DFT results

PET-OMat-S (machine-learned potential) gives ordered Sc0.6Al0.2Ga0.2N (Cm, monoclinic) an average volume per atom of 11 Å^3/atom.
optB88-vdW predicts that ordered SnS0.5Se0.5 (R-3m, rhombohedral) has an average volume per atom of 27 Å^3/atom.
PBEsol predicts that Pb2NCl (P-4m2, tetragonal) has an average volume per atom of 26 Å^3/atom.
BLYP predicts that Cu3Ti-type SnCu3 (ε_[001] = -2%, uniaxial) has an average volume per atom of 16 Å^3/atom. Experiment gives unstrained SnCu3 (Pmmn) a volume of 14.05 Å³/atom (diffraction).
PBEsol gives SnCd3Ga2O8 (Cm, monoclinic) an average volume per atom of 13 Å^3/atom.
rev-vdW-DF2 gives Ge2BiGaS5 (P3m1) (remark: doubtful: it relaxed to a cell whose proportions differ from the given one's by over 8%) an average volume per atom of 22 Å^3/atom.
ADP (force field) predicts that ZrNb7 (P2/m) (-0.75% biaxial strain in the (100) plane) has an average volume per atom of 18 Å^3/atom.
r²SCAN predicts that MoAs (I4_1md, tetragonal) has an average volume per atom of 16 Å^3/atom.
PBEsol predicts that B4N3Sb (Pmm2, orthorhombic) has an average volume per atom of 8 Å^3/atom.
PBEsol gives Sc2InYO6 (R32, rhombohedral) (at 16 GPa) an average volume per atom of 11 Å^3/atom.
PBEsol+U gives Ba2TiSnO6 (Amm2) (+2.4% uniaxial strain along [001]) an average volume per atom of 14 Å^3/atom.
PBEsol gives Hf2YLaO7 (Imma, orthorhombic) an average volume per atom of 13 Å^3/atom.
PET-OMat-S (machine-learned potential) gives L12 Ni3Ge (Pm-3m, cubic) an average volume per atom of 11 Å^3/atom.
PBEsol gives ordered Hf0.5Ti0.5Si (Cmmm, orthorhombic) an average volume per atom of 16 Å^3/atom.
PET-OMAD-S (machine-learned potential) predicts that LaGa2 (P6/mmm) has an average volume per atom of 23 Å^3/atom. In the lab, LaGa2 (P6/mmm) shows a volume of 23.71 Å³/atom (diffraction).
GFN1-xTB (tight binding) predicts that ordered Ga0.5Al0.5As0.5P0.5 (Pm, monoclinic) has an average volume per atom of 22 Å^3/atom.